- rhombohedral LaOF: r²SCAN+rVV10 ΔE$_f$ -4.2 eV per atom [observed: formation enthalpy = -1211 kJ/mol (powder, 298 K, oxide melt drop solution calorimetry)]
- ScCuIn2 (Cmcm): DFT-r2SCAN D$_{calc}$ 7.12 g/cm3, energy relative to competing phases 58 meV per atom, E$_{coh}$ per atom 3.51 eV per atom, D(E$_F$) 0.44 per eV per atom
- orthorhombic MnTaNbO$_6$ (P2$_1$2$_1$2): DFT-HSE06 volume 12 Å³/atom
- orthorhombic Mg$_2$NbN$_3$ (Cmc2$_1$): DFT-r2SCAN particle flatness (Wulff model) 1.27, largest {hkl} Wulff area fraction 34 %, area-averaged γ of the equilibrium crystal shape (ECS) 1.709 J/m2